{"compound": "CuMg4O5", "space_group": "I4/m", "method": "r²SCAN+U", "volume per atom [Å³ per atom]": 9.4}
{"compound": "Ba5Pt2Ga2O5", "space_group": "I4/mmm", "method": "r2SCAN", "volume per atom [Å³ per atom]": 20.3}
{"compound": "AlPO4", "space_group": "P-1, no. 2", "experimental value": "AlPO4 (P3121): volume 12.86 Å³/atom (diffraction)", "method": "r²SCAN+rVV10", "volume per atom [Å³ per atom]": 13.8}
{"compound": "AlP", "space_group": "Pbca, no. 61", "method": "r2SCAN", "volume per atom [Å³ per atom]": 21.4}
{"compound": "Ni34Zn12N11", "space_group": "Cmmm", "method": "r2SCAN", "volume per atom [Å³ per atom]": 10.4}
{"compound": "Sc5PbB8Bi", "space_group": "P3m1, no. 156", "system": "no spin", "method": "r²SCAN+rVV10", "volume per atom [Å³ per atom]": 13.4}
{"compound": "MnGa2O4", "space_group": "Fd-3m", "method": "r²SCAN+U", "volume per atom [Å³ per atom]": 10.8}
{"compound": "Cs3Cu2VWTe8", "space_group": "P-1", "system": "no spin", "method": "r²SCAN+rVV10", "volume per atom [Å³ per atom]": 35.0}
{"compound": "Ba3Ir2O9", "space_group": "P63/mmc, no. 194", "method": "r2SCAN", "volume per atom [Å³ per atom]": 15.3}
{"compound": "Ba16CuAl6NbSb8S40", "space_group": "P1, no. 1", "method": "HSEsol", "volume per atom [Å³ per atom]": 26.3}
{"compound": "Cu2HgTeI2", "space_group": "Cmc21, no. 36", "method": "r²SCAN+rVV10", "volume per atom [Å³ per atom]": 29.5}
{"compound": "BaO2", "space_group": "Pa-3, no. 205", "experimental value": "BaO2 (I4/mmm): volume 16.33 Å³/atom (diffraction)", "method": "r²SCAN+rVV10", "volume per atom [Å³ per atom]": 18.8}
{"compound": "HfNbC2", "space_group": "P4/nmm, no. 129", "method": "r2SCAN", "volume per atom [Å³ per atom]": 11.8}
{"compound": "CsScTe2", "space_group": "R-3m, no. 166", "method": "HSE06", "volume per atom [Å³ per atom]": 36.0}
{"compound": "SrMo2(PO4)3", "space_group": "P-1, no. 2", "method": "r²SCAN+U", "volume per atom [Å³ per atom]": 13.7}
{"compound": "MoGeSi", "space_group": "P4/nmm, no. 129", "method": "r2SCAN", "volume per atom [Å³ per atom]": 15.0}
{"compound": "Rb3NbO4", "space_group": "Pnma, no. 62", "method": "r2SCAN", "volume per atom [Å³ per atom]": 21.7}
{"compound": "Ba2InZrO5F", "space_group": "P4mm, no. 99", "method": "HSE06", "volume per atom [Å³ per atom]": 15.1}
{"compound": "ZnAlPSe", "space_group": "R3m, no. 160", "method": "HSE06+D3", "volume per atom [Å³ per atom]": 20.9}
{"compound": "Ge2Sb2Se5", "space_group": "P-3m1, no. 164", "method": "r²SCAN+D4", "volume per atom [Å³ per atom]": 25.0}
{"compound": "ZnSiN2", "space_group": "I-42d, no. 122", "method": "r²SCAN+rVV10", "volume per atom [Å³ per atom]": 10.2}
{"compound": "Ba6Hf5TiO18", "space_group": "Amm2, no. 38", "method": "r2SCAN", "volume per atom [Å³ per atom]": 14.4}
{"compound": "K2HgO2", "space_group": "I4/mmm, no. 139", "experimental value": "volume 21.47 Å³/atom (diffraction)", "method": "r2SCAN", "volume per atom [Å³ per atom]": 21.2}
{"compound": "ScCu4Ga", "space_group": "F-43m, no. 216", "method": "LDA", "volume per atom [Å³ per atom]": 12.9}